Relaxed structures from a DFT study of Rh on Hf's site in HfO2 (P42/nmc)

They can include metastable forms and reference structures, such as a clean host or a free molecule. Learned potentials proposed many of the starting structures, and made any amorphous part.

A periodic cell (Hf19O40Rh, charge +1, net moment 2 μB), relaxed in HSE06 with forces of up to 0.19 eV/Å left:
60
Lattice="3.5764 7.1528 -5.2019 3.5764 7.1528 5.2019 7.1528 -3.5764 -5.2019" pbc="T T T"
O 9.852 2.806 -8.034
O 9.982 6.133 -7.941
O 8.043 4.528 -7.502
Hf 9.949 4.46 -6.503
Hf 6.298 4.447 -6.437
O 6.279 6.291 -5.542
O 6.128 2.663 -5.44
O 9.965 2.7 -5.441
O 13.317 9.871 -5.447
O 9.855 6.179 -5.328
O 4.395 4.514 -5.002
O 8.072 0.956 -4.936
O 8.023 4.407 -4.938
O 11.669 7.978 -4.887
O 8.112 8.03 -4.848
Hf 8.126 -0.836 -3.913
Hf 4.452 2.747 -3.93
Hf 7.971 6.197 -3.913
Hf 4.456 6.256 -3.912
Hf 8.063 9.837 -3.913
Hf 11.625 9.836 -3.939
Hf 8.049 2.682 -3.804
Hf 4.611 -0.905 -3.747
Hf 11.487 6.272 -3.746
O 2.658 2.499 -2.996
O 6.215 5.864 -3.034
O 6.306 10.232 -3.032
O 9.878 2.585 -2.881
O 6.22 2.781 -2.881
O 9.82 9.714 -2.83
O 9.69 6.388 -2.741
O 4.329 4.365 -2.383
O 8.194 11.732 -2.385
O 4.594 0.823 -2.276
O 7.988 0.983 -2.299
O 8.112 4.385 -2.303
O 11.629 7.991 -2.299
O 4.763 8.047 -2.202
O 7.757 8.05 -2.198
Hf 2.684 0.894 -1.444
Hf 6.204 4.385 -1.429
Hf 6.32 11.711 -1.428
Hf 9.726 8.056 -1.3
Hf 6.307 0.821 -1.153
Hf 2.646 4.49 -1.237
Hf 9.791 4.545 -1.154
Rh 6.259 8.048 -0.93
O 6.09 6.269 -0.486
O 6.422 9.826 -0.484
O 2.664 2.648 -0.338
O 6.353 2.648 -0.244
O 9.816 6.338 -0.125
O 4.544 4.426 0.2
O 7.996 4.542 0.312
O 7.901 7.993 0.31
O 4.613 8.102 0.307
O 0.829 0.909 0.354
Hf 4.493 6.194 1.268
O 6.286 6.448 2.203
O 4.351 8.121 2.927

A periodic cell (Hf19O40Rh, net moment 1 μB), relaxed in HSE06 with forces of up to 0.17 eV/Å left:
60
Lattice="3.5764 7.1528 -5.2019 3.5764 7.1528 5.2019 7.1528 -3.5764 -5.2019" pbc="T T T"
O 9.838 2.799 -8.042
O 8.047 4.537 -7.484
Hf 9.976 4.47 -6.533
Hf 6.306 4.456 -6.416
O 6.142 2.646 -5.456
O 9.952 2.718 -5.456
O 6.308 6.309 -5.524
O 9.845 6.186 -5.374
O 13.336 9.835 -5.449
O 4.469 4.54 -4.984
O 8.102 0.949 -4.9
O 7.991 4.415 -4.901
O 8.124 8.045 -4.875
O 11.602 8.004 -4.865
Hf 4.434 2.746 -3.96
Hf 8.118 -0.864 -3.911
Hf 7.978 6.224 -3.911
Hf 4.459 6.272 -3.881
Hf 8.06 9.822 -3.881
Hf 11.625 9.836 -3.927
Hf 8.048 2.682 -3.789
Hf 11.52 6.27 -3.784
O 2.663 2.521 -2.961
O 6.227 5.903 -3.007
O 6.293 10.194 -3.006
O 9.886 2.601 -2.884
O 6.21 2.766 -2.884
O 6.377 -0.992 -2.783
O 9.72 6.358 -2.784
O 9.834 9.721 -2.838
O 4.326 4.39 -2.378
O 8.195 11.706 -2.38
O 4.575 0.832 -2.296
O 8.002 0.987 -2.272
O 8.096 4.382 -2.275
O 4.722 8.047 -2.258
O 7.799 8.05 -2.254
O 11.625 7.982 -2.281
Hf 2.684 0.894 -1.443
Hf 6.185 4.422 -1.414
Hf 6.338 11.673 -1.414
Hf 9.701 8.047 -1.329
Hf 6.295 0.856 -1.172
Hf 2.637 4.482 -1.215
Hf 9.803 4.508 -1.173
Rh 6.261 8.048 -0.955
O 6.094 6.207 -0.394
O 6.42 9.888 -0.391
O 2.636 2.63 -0.32
O 6.332 2.683 -0.245
O 9.825 6.33 -0.171
O 4.47 4.402 0.218
O 0.818 0.894 0.326
O 8.064 4.515 0.334
O 7.903 7.995 0.278
O 4.612 8.1 0.275
Hf 4.51 6.196 1.24
Hf 8.156 6.249 1.417
O 6.281 6.424 2.238
O 4.37 8.111 2.906

A periodic cell (Hf19O40Rh, charge -1), relaxed in HSE06 with forces of up to 0.16 eV/Å left:
60
Lattice="3.5764 7.1528 -5.2019 3.5764 7.1528 5.2019 7.1528 -3.5764 -5.2019" pbc="T T T"
O 9.82 2.763 -8.024
O 8.152 4.636 -7.467
Hf 10.094 4.48 -6.545
Hf 6.423 4.413 -6.408
O 6.491 6.328 -5.647
O 6.213 2.596 -5.485
O 10.013 2.727 -5.495
O 9.855 6.164 -5.37
O 13.367 9.773 -5.442
O 4.632 4.597 -5.074
O 8.006 4.385 -4.872
O 8.25 8.087 -4.903
O 8.249 0.937 -4.829
O 11.539 7.976 -4.789
Hf 4.456 2.762 -4.086
Hf 8.216 -0.951 -3.981
Hf 8 6.264 -3.997
Hf 11.675 9.849 -3.997
Hf 4.445 6.245 -3.852
Hf 8.167 9.813 -3.864
Hf 4.72 -0.866 -3.751
Hf 8.11 2.666 -3.74
Hf 11.501 6.226 -3.741
O 6.266 5.847 -3.117
O 6.365 10.232 -3.088
O 6.21 2.708 -2.934
O 10.014 2.662 -2.925
O 6.529 -0.903 -2.755
O 9.679 6.257 -2.762
O 9.952 9.732 -2.821
O 4.293 4.374 -2.486
O 8.352 11.713 -2.49
O 4.658 0.788 -2.299
O 4.75 8.016 -2.338
O 7.867 8.068 -2.34
O 8.124 1.119 -2.177
O 8.099 4.259 -2.215
O 11.623 7.835 -2.214
Hf 2.746 0.879 -1.555
Hf 6.15 4.383 -1.515
Hf 6.504 11.7 -1.508
Hf 9.673 8.005 -1.354
Hf 6.388 0.861 -1.171
Hf 2.637 4.47 -1.198
Hf 9.83 4.484 -1.186
Rh 6.308 8.043 -0.954
O 5.991 6.118 -0.566
O 6.616 9.972 -0.533
O 2.616 2.565 -0.4
O 6.411 2.734 -0.246
O 9.942 6.331 -0.161
O 4.434 4.322 0.133
O 7.985 7.962 0.237
O 4.639 8.117 0.247
O 0.828 0.814 0.295
O 8.213 4.549 0.367
Hf 4.605 6.154 1.101
O 6.35 6.508 2.075
O 6.291 9.603 2.109
O 4.411 8.165 2.919

A periodic cell (Hf19O40Rh, charge -2, net moment 3 μB), relaxed in HSE06 with forces of up to 0.22 eV/Å left:
60
Lattice="3.5764 7.1528 -5.2019 3.5764 7.1528 5.2019 7.1528 -3.5764 -5.2019" pbc="T T T"
O 9.83 2.604 -8.073
O 8.136 4.542 -7.527
Hf 9.956 4.49 -6.547
Hf 6.39 4.429 -6.431
O 9.729 6.261 -5.582
O 6.4 2.602 -5.508
O 9.842 2.732 -5.506
O 6.424 6.287 -5.52
O 13.466 9.704 -5.461
O 8.134 8.145 -5.039
O 4.69 4.441 -4.934
O 8.017 4.453 -4.866
O 8.243 0.875 -4.83
O 11.418 8.033 -4.846
Hf 8.112 -1.019 -4.015
Hf 4.491 2.63 -3.955
Hf 8.097 6.349 -4.025
Hf 11.675 9.844 -3.953
Hf 4.491 6.209 -3.869
Hf 11.705 6.254 -3.861
Hf 8.117 9.86 -3.88
Hf 8.115 2.667 -3.847
O 6.376 -0.795 -2.941
O 6.248 2.676 -2.897
O 9.982 2.679 -2.889
O 6.338 6.078 -2.949
O 9.832 6.149 -2.938
O 9.941 9.853 -2.871
O 6.285 9.986 -2.919
O 2.764 2.639 -2.845
O 4.464 8.001 -2.519
O 8.139 8.057 -2.526
O 4.524 0.871 -2.404
O 4.461 4.492 -2.325
O 11.647 7.917 -2.283
O 8.189 11.576 -2.327
O 8.12 1.094 -2.213
O 8.107 4.276 -2.246
Hf 2.749 0.876 -1.371
Hf 6.276 4.524 -1.399
Hf 9.803 8.009 -1.371
Hf 6.384 11.562 -1.391
Hf 6.309 0.959 -1.302
Hf 9.91 4.394 -1.313
Rh 6.306 8.053 -1.304
Hf 2.677 4.473 -1.219
O 10.047 6.243 -0.369
O 2.672 2.614 -0.286
O 6.315 2.805 -0.266
O 6.336 6.132 -0.169
O 6.284 9.965 -0.142
O 0.937 0.769 0.164
O 8.216 8.01 0.219
O 4.406 8.085 0.229
O 4.368 4.481 0.278
O 8.337 4.481 0.317
Hf 4.573 6.301 1.228
Hf 8.095 6.263 1.317
O 6.307 6.304 2.328
O 4.545 8.073 2.807

A periodic cell (Hf19O40Rh, charge -3), relaxed in HSE06 with forces of up to 0.16 eV/Å left:
60
Lattice="3.5764 7.1528 -5.2019 3.5764 7.1528 5.2019 7.1528 -3.5764 -5.2019" pbc="T T T"
O 9.794 2.22 -8.277
O 8.167 4.436 -7.539
Hf 6.314 4.496 -6.428
Hf 9.814 4.64 -6.377
O 9.591 2.745 -5.658
O 6.519 2.662 -5.589
O 13.667 9.732 -5.575
O 6.315 6.331 -5.421
O 9.724 6.445 -5.398
O 11.565 8.128 -5.02
O 7.951 8.169 -4.975
O 8.052 0.846 -4.92
O 8.056 4.585 -4.879
O 4.853 4.399 -4.809
Hf 8.051 2.718 -3.961
Hf 8.009 -0.919 -3.925
Hf 4.484 6.221 -3.925
Hf 8 6.438 -3.883
Hf 11.537 6.365 -3.937
Hf 11.589 9.836 -3.858
Hf 8.053 9.877 -3.882
Hf 4.364 2.661 -3.811
O 9.879 2.681 -3.009
O 6.242 2.634 -2.938
O 6.273 6.044 -2.876
O 9.811 5.975 -2.903
O 6.224 9.876 -2.869
O 9.83 10.097 -2.92
O 6.255 -0.771 -2.82
O 2.534 2.64 -2.828
O 4.174 7.754 -2.455
O 8.266 8.066 -2.523
O 8.042 1.039 -2.392
O 11.43 7.976 -2.386
O 4.428 1.02 -2.294
O 8.068 11.7 -2.264
O 8.032 4.224 -2.23
O 4.419 4.286 -2.225
Hf 6.267 1.026 -1.383
Hf 9.856 4.385 -1.359
Hf 6.227 4.544 -1.368
Hf 6.209 11.614 -1.395
Hf 2.669 0.946 -1.25
Hf 2.569 4.503 -1.305
Rh 5.381 8.852 -1.286
Hf 9.733 8.016 -1.195
O 2.581 2.701 -0.259
O 6.197 2.774 -0.256
O 9.905 6.192 -0.286
O 6.453 10.056 -0.112
O 6.321 6.019 -0.015
O 0.947 0.882 0.27
O 8.338 4.38 0.313
O 4.216 4.527 0.34
O 4.366 8.061 0.318
O 8.278 8.033 0.38
Hf 8.065 6.194 1.252
Hf 4.643 6.243 1.388
O 6.395 6.218 2.46
O 4.525 7.861 2.892

A periodic cell (Hf19O40Rh, charge -2, net moment 1 μB), relaxed in HSE06 with forces of up to 0.12 eV/Å left:
60
Lattice="3.5764 7.1528 -5.2019 3.5764 7.1528 5.2019 7.1528 -3.5764 -5.2019" pbc="T T T"
O 9.749 2.634 -7.981
O 8.185 4.666 -7.455
Hf 10.043 4.51 -6.518
Hf 6.447 4.406 -6.388
O 6.591 6.315 -5.698
O 6.319 2.6 -5.459
O 9.925 2.747 -5.463
O 9.789 6.244 -5.406
O 13.397 9.742 -5.403
O 4.701 4.582 -5.042
O 8.168 8.18 -4.97
O 8.228 0.905 -4.794
O 8.024 4.427 -4.823
O 11.504 7.985 -4.783
Hf 4.47 2.722 -4.062
Hf 8.219 -1.055 -4.035
Hf 7.989 6.366 -4.022
Hf 11.669 9.855 -4.007
Hf 8.104 2.666 -3.755
Hf 4.39 6.231 -3.813
Hf 11.473 6.222 -3.752
Hf 8.204 9.837 -3.811
Hf 4.75 -0.852 -3.745
O 6.264 5.882 -3.121
O 6.346 10.193 -3.089
O 6.213 2.684 -2.898
O 10.005 2.67 -2.898
O 6.543 -0.779 -2.769
O 9.671 6.157 -2.774
O 10.006 9.809 -2.781
O 4.294 4.349 -2.461
O 4.522 7.975 -2.509
O 8.348 11.724 -2.463
O 8.029 8.088 -2.43
O 4.622 0.835 -2.318
O 8.071 4.199 -2.163
O 11.6 7.778 -2.203
O 8.146 1.188 -2.123
Hf 2.725 0.879 -1.537
Hf 6.14 4.408 -1.509
Hf 6.503 11.677 -1.501
Hf 9.726 7.984 -1.316
Hf 6.366 0.922 -1.225
Hf 9.846 4.427 -1.247
Hf 2.614 4.505 -1.18
Rh 6.31 8.049 -0.86
O 5.933 6.116 -0.55
O 2.533 2.588 -0.459
O 6.684 9.975 -0.519
O 6.383 2.78 -0.208
O 10.029 6.237 -0.204
O 0.953 0.711 0.171
O 4.36 4.344 0.175
O 4.477 8.133 0.235
O 8.223 7.958 0.275
O 8.261 4.551 0.38
Hf 4.594 6.205 1.123
O 6.371 6.499 2.045
O 6.27 9.583 2.063
O 4.427 8.098 2.847

A periodic cell (Hf19O40Rh, charge +2, net moment 3 μB), relaxed in HSE06 with forces of up to 0.11 eV/Å left:
60
Lattice="3.5764 7.1528 -5.2019 3.5764 7.1528 5.2019 7.1528 -3.5764 -5.2019" pbc="T T T"
O 9.868 2.901 -8.142
O 9.961 6.045 -7.933
O 7.942 4.466 -7.589
Hf 9.737 4.376 -6.584
Hf 6.199 4.53 -6.494
Hf 9.884 7.892 -6.298
O 13.22 9.892 -5.572
O 5.985 2.687 -5.539
O 10.109 2.675 -5.541
O 6.284 6.314 -5.468
O 9.941 6.049 -5.3
O 8.052 1.018 -5.068
O 8.044 4.343 -5.07
O 4.377 4.627 -5.059
O 11.663 7.954 -4.949
O 8.197 7.985 -4.752
Hf 8.042 -0.735 -3.953
Hf 4.435 2.862 -3.994
Hf 8.056 6.095 -3.957
Hf 11.624 9.837 -4.042
Hf 4.554 6.278 -3.873
Hf 7.97 9.817 -3.875
Hf 8.049 2.682 -3.803
Hf 11.559 6.274 -3.739
O 9.89 2.488 -2.98
O 6.207 2.877 -2.978
O 6.329 5.951 -2.98
O 6.194 10.146 -2.98
O 9.805 9.62 -2.935
O 2.728 2.623 -2.842
O 9.71 6.477 -2.732
O 7.899 0.974 -2.402
O 8.199 4.391 -2.405
O 4.397 4.512 -2.448
O 11.733 8.054 -2.387
O 8.124 11.584 -2.449
O 4.586 0.712 -2.185
O 4.837 7.964 -1.999
O 7.679 8.136 -1.993
Hf 2.682 0.893 -1.412
Hf 6.287 4.404 -1.438
Hf 9.939 8.141 -1.381
Hf 6.236 11.692 -1.438
Hf 2.747 4.407 -1.291
Hf 9.788 4.627 -1.098
Rh 6.256 8.048 -0.81
O 6.447 2.627 -0.367
O 6.156 6.192 -0.367
O 6.355 9.904 -0.361
O 2.663 2.624 -0.264
O 9.731 6.468 -0.097
O 4.564 4.315 0.142
O 8.004 4.568 0.25
O 0.748 0.955 0.447
O 7.669 8.043 0.543
O 4.845 8.052 0.541
Hf 4.508 6.079 1.206
Hf 8.115 6.246 1.464
O 6.215 6.321 2.357
O 4.356 8.232 3.016

A periodic cell (Hf19O40Rh, charge +5, net moment 2 μB), relaxed in HSE06 with forces of up to 0.13 eV/Å left:
60
Lattice="3.5764 7.1528 -5.2019 3.5764 7.1528 5.2019 7.1528 -3.5764 -5.2019" pbc="T T T"
O 9.91 2.855 -7.975
O 9.898 6.04 -7.957
O 7.943 4.441 -7.65
Hf 9.575 4.495 -6.455
O 6.034 6.206 -5.6
O 6.261 2.8 -5.444
O 13.486 9.961 -5.406
O 9.834 2.719 -5.322
O 9.846 6.29 -5.293
O 8.029 4.567 -5.05
O 7.987 1.027 -4.991
O 7.91 8.044 -5.027
O 11.887 7.981 -4.914
O 4.665 8.091 -4.664
Hf 7.939 2.806 -3.988
Hf 4.401 6.06 -4.045
Hf 8.041 9.811 -3.966
Hf 8.004 -0.68 -3.936
Hf 4.536 2.557 -3.937
Hf 8.043 6.336 -3.925
Hf 11.635 9.853 -3.865
Hf 11.556 6.345 -3.72
O 6.095 6.74 -3.064
O 6.165 9.518 -2.965
O 2.725 2.566 -2.946
O 9.821 9.813 -2.858
O 6.249 2.639 -2.754
O 9.635 2.694 -2.72
O 9.777 6.323 -2.735
O 4.541 4.539 -2.479
O 7.86 4.641 -2.501
O 7.858 11.563 -2.499
O 8.129 8.1 -2.407
O 11.714 8.073 -2.365
O 4.458 0.712 -2.35
O 8.023 0.741 -2.336
Rh 6.385 8.062 -1.663
Hf 9.688 11.618 -1.459
Hf 9.633 4.517 -1.417
Hf 6.226 0.78 -1.321
Hf 2.676 0.957 -1.318
Hf 6.237 4.262 -1.265
Hf 2.795 4.602 -1.333
Hf 6.176 11.737 -1.252
Hf 9.913 8.08 -1.227
O 4.525 8.058 -1.033
O 6.65 6.603 -0.583
O 6.596 9.451 -0.504
O 2.726 2.825 -0.308
O 6.285 2.528 -0.195
O 10.113 6.076 -0.211
O 7.944 4.473 0.128
O 4.656 4.578 0.141
O 7.837 11.465 0.128
O 8.571 7.929 0.393
O 4.565 8.054 0.378
Hf 4.276 6.199 1.441
Hf 8.076 6.205 1.355
O 6.181 6.152 2.134
O 4.382 8.01 2.888

A periodic cell (Hf19O40Rh, charge +6, net moment 1 μB), relaxed in HSE06 with forces of up to 0.17 eV/Å left:
60
Lattice="3.5764 7.1528 -5.2019 3.5764 7.1528 5.2019 7.1528 -3.5764 -5.2019" pbc="T T T"
O 9.946 2.862 -7.96
O 9.96 5.946 -7.955
O 7.956 4.421 -7.617
Hf 9.602 4.417 -6.433
O 6.144 2.708 -5.412
O 6.203 6.153 -5.448
O 13.366 9.988 -5.357
O 9.869 2.662 -5.298
O 9.851 6.185 -5.299
O 7.988 0.981 -5.088
O 8.024 4.431 -5.045
O 7.942 8.003 -4.97
O 11.78 7.96 -4.99
Hf 7.923 -0.776 -4.071
Hf 8.106 9.834 -4.051
Hf 4.469 6.237 -4.043
Hf 7.966 6.222 -3.979
Hf 7.961 2.686 -3.937
Hf 4.462 2.792 -3.938
Hf 11.658 9.852 -3.909
Hf 11.518 6.311 -3.734
O 6.099 9.404 -3.091
O 2.71 2.521 -2.97
O 9.856 9.833 -2.864
O 6.208 2.594 -2.786
O 6.164 6.595 -2.768
O 9.673 2.69 -2.7
O 9.736 6.374 -2.745
O 8.027 0.749 -2.454
O 4.518 4.474 -2.55
O 7.925 4.553 -2.489
O 7.808 11.472 -2.529
O 11.735 8.069 -2.435
O 8.126 8.264 -2.38
O 4.489 0.577 -2.293
Rh 6.428 8.245 -1.693
Hf 9.681 4.569 -1.351
Hf 9.663 11.568 -1.426
Hf 6.26 0.712 -1.302
Hf 2.673 0.916 -1.274
Hf 6.247 4.2 -1.348
Hf 2.804 4.596 -1.35
Hf 9.949 8.086 -1.323
Hf 6.128 11.814 -1.26
O 4.635 7.95 -1.02
O 6.542 9.72 -0.575
O 2.823 2.826 -0.341
O 6.26 2.5 -0.227
O 9.859 6.242 -0.191
O 7.096 7.232 -0.165
O 7.824 4.508 0.147
O 4.744 4.629 0.096
O 7.87 11.634 0.084
O 1.06 0.935 0.34
O 8.201 7.97 0.298
O 4.642 8.007 0.367
Hf 8.066 6.112 1.491
Hf 4.285 6.169 1.461
O 6.137 6.102 2.29
O 4.36 8.052 2.848

A periodic cell (Hf19O40Rh, charge +6, net moment 3 μB), relaxed in HSE06 with forces of up to 0.34 eV/Å left:
60
Lattice="3.5764 7.1528 -5.2019 3.5764 7.1528 5.2019 7.1528 -3.5764 -5.2019" pbc="T T T"
O 9.964 2.865 -7.953
O 10.019 5.873 -7.939
O 7.964 4.384 -7.565
Hf 6.095 4.426 -6.589
Hf 9.605 4.391 -6.381
O 6.014 2.613 -5.449
O 6.205 6.202 -5.439
O 13.347 9.938 -5.37
O 9.876 2.654 -5.266
O 9.803 6.162 -5.27
O 8.01 0.995 -5.132
O 7.946 4.391 -5.009
O 11.748 7.936 -5.02
O 7.967 8.004 -4.956
Hf 7.925 -0.747 -4.084
Hf 4.453 6.282 -4.066
Hf 4.477 2.862 -3.983
Hf 7.993 6.215 -3.96
Hf 8.112 9.827 -4.03
Hf 7.991 2.652 -3.885
Hf 11.702 9.806 -3.918
Hf 11.584 6.256 -3.778
Hf 4.582 -1.143 -3.643
O 6.125 9.517 -3.141
O 2.755 2.457 -2.994
O 9.896 9.811 -2.878
O 6.213 2.642 -2.807
O 6.149 6.683 -2.808
O 9.684 2.688 -2.687
O 9.814 6.373 -2.736
O 4.534 4.49 -2.566
O 8.001 0.787 -2.482
O 11.806 8.061 -2.474
O 7.861 11.497 -2.519
O 7.96 4.612 -2.423
O 8.121 8.291 -2.379
O 4.56 0.523 -2.259
Rh 6.38 8.307 -1.749
Hf 10.019 8.111 -1.437
Hf 2.731 0.911 -1.32
Hf 6.266 4.189 -1.338
Hf 2.849 4.607 -1.325
Hf 9.761 4.593 -1.284
Hf 6.145 11.752 -1.282
Hf 6.287 0.711 -1.248
O 4.563 8.05 -1.072
O 6.515 9.738 -0.58
O 2.838 2.806 -0.382
O 6.269 2.505 -0.234
O 6.952 7.182 -0.226
O 9.712 6.378 -0.134
O 4.749 4.638 0.081
O 7.907 11.692 0.08
O 0.881 0.981 0.227
O 7.866 4.476 0.186
O 4.63 7.983 0.342
O 7.777 7.854 0.515
Hf 4.314 6.172 1.485
O 6.185 6.101 2.297
O 4.393 8.021 2.818

A periodic cell (Hf19O40Rh, charge +6, net moment 3 μB), relaxed in DD-RSH-CAM with forces of up to 0.18 eV/Å left:
60
Lattice="3.5764 7.1528 -5.2019 3.5764 7.1528 5.2019 7.1528 -3.5764 -5.2019" pbc="T T T"
O 9.979 2.881 -7.955
O 9.961 5.911 -7.957
O 7.966 4.386 -7.565
Hf 9.618 4.398 -6.392
O 6.022 2.637 -5.472
O 6.227 6.199 -5.453
O 13.378 9.979 -5.361
O 9.86 2.646 -5.275
O 9.832 6.171 -5.309
O 7.989 0.998 -5.138
O 7.973 4.395 -5.02
O 11.732 7.997 -5.012
O 7.975 8.005 -4.924
Hf 7.843 -0.733 -4.09
Hf 8.164 9.844 -4.057
Hf 4.443 2.87 -4.018
Hf 7.978 6.208 -3.965
Hf 4.505 6.286 -4.029
Hf 7.994 2.662 -3.902
Hf 11.73 9.838 -3.912
Hf 11.597 6.277 -3.813
O 6.074 9.39 -3.121
O 2.74 2.489 -2.96
O 9.912 9.81 -2.9
O 6.213 2.625 -2.838
O 9.804 6.383 -2.776
O 6.189 6.571 -2.773
O 9.682 2.679 -2.689
O 4.508 4.468 -2.581
O 8.03 0.737 -2.485
O 7.978 4.565 -2.452
O 11.806 8.075 -2.478
O 7.813 11.446 -2.545
O 8.106 8.335 -2.33
O 4.509 0.511 -2.234
Rh 6.396 8.271 -1.689
Hf 10.021 8.122 -1.456
Hf 6.25 4.214 -1.388
Hf 9.659 11.576 -1.395
Hf 6.262 0.716 -1.272
Hf 2.708 0.942 -1.274
Hf 2.835 4.593 -1.332
Hf 9.725 4.582 -1.331
Hf 6.148 11.765 -1.238
O 4.584 7.994 -1.033
O 6.47 9.786 -0.522
O 6.222 2.528 -0.276
O 2.869 2.828 -0.338
O 9.754 6.343 -0.18
O 7.014 7.199 -0.169
O 4.758 4.659 0.06
O 7.932 11.721 0.068
O 7.849 4.484 0.172
O 1.013 0.994 0.326
O 4.621 7.966 0.371
O 7.882 7.876 0.486
Hf 4.289 6.151 1.467
Hf 8.08 6.009 1.566
O 6.144 6.049 2.29
O 4.389 8.032 2.859

A periodic cell (Hf19O40Rh, charge +5, net moment 2 μB), relaxed in DD-RSH-CAM with forces of up to 0.22 eV/Å left:
60
Lattice="3.5764 7.1528 -5.2019 3.5764 7.1528 5.2019 7.1528 -3.5764 -5.2019" pbc="T T T"
O 9.908 2.835 -7.959
O 9.896 6.064 -7.952
O 7.955 4.455 -7.648
Hf 9.588 4.504 -6.449
O 6.004 6.204 -5.622
O 6.26 2.807 -5.441
O 13.517 9.994 -5.387
O 9.837 2.729 -5.309
O 9.869 6.298 -5.287
O 8.041 4.579 -5.05
O 7.916 8.032 -5.055
O 7.991 1.039 -4.985
O 11.904 7.994 -4.9
O 4.673 8.084 -4.622
Hf 7.943 2.827 -3.996
Hf 4.41 6.036 -4.027
Hf 8.046 9.792 -3.971
Hf 7.995 -0.666 -3.936
Hf 4.54 2.552 -3.915
Hf 8.059 6.346 -3.912
Hf 11.632 9.863 -3.849
Hf 11.55 6.351 -3.711
O 6.123 6.712 -3.074
O 2.719 2.55 -2.97
O 6.163 9.456 -3.002
O 9.82 9.846 -2.859
O 6.264 2.631 -2.755
O 9.627 2.713 -2.708
O 9.783 6.297 -2.728
O 4.531 4.517 -2.468
O 7.86 4.64 -2.488
O 8.143 8.089 -2.454
O 7.843 11.569 -2.489
O 4.468 0.728 -2.365
O 11.698 8.068 -2.355
O 8.041 0.731 -2.327
Rh 6.36 8.044 -1.728
Hf 9.695 11.618 -1.471
Hf 9.632 4.538 -1.409
Hf 6.232 0.78 -1.32
Hf 2.684 0.947 -1.335
Hf 6.228 4.253 -1.257
Hf 2.779 4.602 -1.312
Hf 9.885 8.076 -1.22
Hf 6.178 11.803 -1.235
O 4.527 8.045 -1.028
O 6.62 6.522 -0.605
O 6.585 9.459 -0.536
O 2.716 2.811 -0.319
O 6.289 2.522 -0.189
O 10.084 6.105 -0.2
O 7.947 4.47 0.132
O 4.644 4.581 0.147
O 7.823 11.45 0.136
O 8.524 7.948 0.371
O 4.611 8.056 0.375
Hf 8.087 6.215 1.347
Hf 4.269 6.2 1.448
O 6.183 6.164 2.117
O 4.38 8.012 2.903

A periodic cell (Hf19O40Rh, charge +4, net moment 3 μB), relaxed in DD-RSH-CAM with forces of up to 0.23 eV/Å left:
60
Lattice="3.5764 7.1528 -5.2019 3.5764 7.1528 5.2019 7.1528 -3.5764 -5.2019" pbc="T T T"
O 9.764 2.815 -8.026
O 9.949 5.988 -7.989
O 7.895 4.417 -7.625
Hf 6.115 4.364 -6.596
Hf 9.649 4.407 -6.577
O 6.225 6.269 -5.563
O 6.128 2.639 -5.465
O 10.061 2.732 -5.464
O 13.381 9.821 -5.482
O 9.947 6.111 -5.355
O 8.074 1.019 -5.092
O 8.082 4.41 -5.082
O 4.43 4.504 -5.109
O 11.656 7.996 -5.011
O 8.122 7.998 -4.881
O 6.263 6.231 -4.151
Hf 8.013 -0.74 -4.026
Hf 4.54 2.816 -3.982
Hf 8.328 6.165 -3.968
Hf 4.199 6.255 -4.035
Hf 7.891 9.843 -3.96
Hf 11.528 9.779 -3.956
Hf 8.024 2.712 -3.878
Hf 11.746 6.273 -3.848
O 6.144 9.997 -2.968
O 9.804 2.742 -2.861
O 6.253 2.834 -2.87
O 9.697 9.669 -2.851
O 2.831 2.718 -2.839
O 9.918 6.429 -2.784
O 7.929 0.956 -2.458
O 4.56 4.71 -2.457
O 8.001 11.607 -2.494
O 8.021 4.678 -2.414
O 11.739 8.09 -2.427
O 4.6 0.744 -2.301
O 4.881 7.694 -2.075
O 7.717 7.842 -2.059
Hf 2.761 0.98 -1.448
Hf 9.978 8.063 -1.378
Hf 6.179 11.599 -1.429
Hf 6.292 4.324 -1.294
Hf 2.8 4.537 -1.329
Hf 6.299 0.778 -1.205
Hf 9.828 4.542 -1.219
Rh 6.386 7.97 -0.818
O 6.335 2.607 -0.262
O 2.681 2.693 -0.304
O 6.349 6.136 -0.298
O 6.288 9.863 -0.34
O 9.732 6.398 -0.184
O 4.519 4.401 0.151
O 8.078 4.423 0.222
O 0.726 0.963 0.364
O 4.91 8.021 0.445
O 7.753 8.056 0.479
Hf 4.454 6.181 1.292
Hf 8.048 6.166 1.364
O 6.218 6.279 2.394
O 4.461 8.198 2.934

A periodic cell (Hf19O40Rh, charge +3, net moment 2 μB), relaxed in DD-RSH-CAM with forces of up to 0.18 eV/Å left:
60
Lattice="3.5764 7.1528 -5.2019 3.5764 7.1528 5.2019 7.1528 -3.5764 -5.2019" pbc="T T T"
O 9.937 2.891 -8.015
O 9.922 5.997 -8.002
O 7.948 4.447 -7.593
Hf 9.57 4.475 -6.423
O 6.12 6.2 -5.622
O 6.282 2.807 -5.481
O 9.838 2.658 -5.369
O 13.392 9.849 -5.43
O 9.818 6.284 -5.349
O 4.351 4.42 -5.078
O 7.957 0.977 -4.973
O 7.924 8.043 -4.977
O 8.093 4.522 -4.939
O 11.79 7.976 -4.923
Hf 4.45 6.186 -4.08
Hf 7.987 -0.79 -4.027
Hf 4.484 2.645 -4.018
Hf 7.965 2.733 -3.936
Hf 8.098 6.318 -3.866
Hf 8.039 9.793 -3.938
Hf 11.659 9.855 -3.879
Hf 11.63 6.32 -3.762
O 6.17 6.71 -3.042
O 2.754 2.657 -2.862
O 6.141 9.53 -2.912
O 9.823 9.857 -2.902
O 6.239 2.686 -2.789
O 9.671 2.72 -2.762
O 9.863 6.341 -2.782
O 4.557 4.589 -2.469
O 7.843 11.545 -2.49
O 8.012 0.762 -2.375
O 7.952 4.657 -2.378
O 8.134 8.132 -2.374
O 11.723 8.117 -2.363
O 4.452 0.661 -2.299
Rh 6.359 8.073 -1.636
Hf 9.677 11.613 -1.48
Hf 2.812 4.555 -1.376
Hf 6.236 0.792 -1.323
Hf 6.259 4.276 -1.281
Hf 9.773 4.471 -1.311
Hf 2.658 0.94 -1.245
Hf 9.88 8.081 -1.227
Hf 6.157 11.551 -1.221
O 4.512 8.061 -1.026
O 6.598 6.567 -0.581
O 6.488 9.606 -0.388
O 2.701 2.814 -0.262
O 6.289 2.537 -0.237
O 9.911 6.204 -0.246
O 4.645 4.531 0.145
O 7.955 4.467 0.202
O 0.948 0.919 0.313
O 4.504 8.023 0.376
O 8.487 8.02 0.414
Hf 8.106 6.242 1.334
Hf 4.268 6.155 1.411
O 6.176 6.109 2.073
O 4.437 8.011 2.84
